HSE06@PBE run on zinc aluminate spinel (Fd-3m, #227), -1.2% (001) biaxial strain finished: theoretical E_gap = 6.09 eV
DFT (LDA) run on K2AuF5 (Cmcm, #63) finished: theoretical E_gap = 0.34 eV
DFT (LDA) run on NiCu7 (Cmmm), at 12 GPa finished: theoretical E_gap = 0.00 eV
DFT-PBE run on ordered Sc0.6In0.4N (I4/mmm, #139), -3% (001) biaxial strain finished: theoretical E_gap = 0.22 eV
HSE06@PBE run on ZnSnS3 (P3m1), started as P3m1 finished: theoretical E_gap = 1.40 eV
HSE06@PBE run on CdZnSSe (Pmm2), +3.6% uniaxial strain along [010] finished: theoretical E_gap = 1.84 eV [lab value: Cd0.5Zn0.5S0.5Se0.5 (wurtzite, P63mc): band gap 2.43 eV (film, 300 K, optical transmission)]
DFT (LDA) run on ordered Ga0.75Al0.25P (Amm2, #38), at 1.5 GPa finished: theoretical E_gap = 1.41 eV
DFT (LDA) run on gallium(III) antimonide, +0.8% (110) biaxial strain finished: theoretical E_gap = 0.00 eV [lab value: unstrained GaSb (cubic, F-43m): band gap 0.7 eV (300 K)]
GW (G₀W₀@PBE) run on GaB3N3As (Cm, #8), at 4 GPa (remark: doubtful: the step to a band edge, which was taken from another method's bands, may not hold here) finished: theoretical E_gap = 1.18 eV
GW (G₀W₀@LDA) run on HfO2 (P42/nmc), -2.4% biaxial strain in the (001) plane finished: theoretical E_gap = 6.46 eV [lab value: unstrained HfO2 (monoclinic, P21/c): band gap 5.7 eV]
PBE+D3(BJ) run on HfTaS3Se (P3m1, #156), -2.25% strain applied along the [1-100] axis finished: theoretical E_gap = 0.00 eV
RPBE run on Nb5VN3 (Cm, #8) finished: theoretical E_gap = 0.00 eV
DFT-HSE06 run on BiSbSeTe2 (R3m, #160) finished: theoretical E_gap = 0.28 eV
DFT-r2SCAN run on cubic strontium tin oxide finished: theoretical E_gap = 2.15 eV [lab value: SrSnO3 (perovskite, Pnma): optical gap 4.06 eV]
HSE06@PBE run on ordered Cd0.5Zn0.5Te (P63mc, #186) finished: theoretical E_gap = 1.39 eV
vdW-DF-C09 run on FePS3 (C2/m) (remark: not the ground state) finished: theoretical E_gap = 0.00 eV
DFT-HSE06 run on ZrGe2SiSe8 (C2/m, #12) finished: theoretical E_gap = 0.00 eV
DFT-PBEsol run on Li5F3Cl2 (R-3m, #166), at 6 GPa finished: theoretical E_gap = 4.76 eV
DFT-PBEsol run on CdSnSbBi (R3m, #160) finished: theoretical E_gap = 0.00 eV
HSE06@PBE run on hafnium germanate (Cmmm, #65), (001) in-plane biaxial strain of +2%, no out-of-plane cell relaxation finished: theoretical E_gap = 3.37 eV
rev-vdW-DF2 run on Sn4C3Ge (P3m1, #156), +2% strain applied along the [1-100] axis finished: theoretical E_gap = 0.00 eV
HSE06@PBE run on SiO2 (P6222), +2.4% biaxial strain in the (10-10) plane finished: theoretical E_gap = 7.33 eV [lab value: unstrained SiO2 (amorphous, fused silica): band gap 9.0 eV (298 K)]
WC run on ReMoO5 (Cc, #9), (100) in-plane biaxial strain of +2%, no out-of-plane cell relaxation finished: theoretical E_gap = 0.00 eV
HSE06@PBE run on Mo2Se3Te (P3m1), -1.5% biaxial strain in the (0001) plane finished: theoretical E_gap = 1.05 eV [lab value: Mo2Se3Te (alloy, P63/mmc): optical gap 1.42 eV (1 layer, photoluminescence peak)]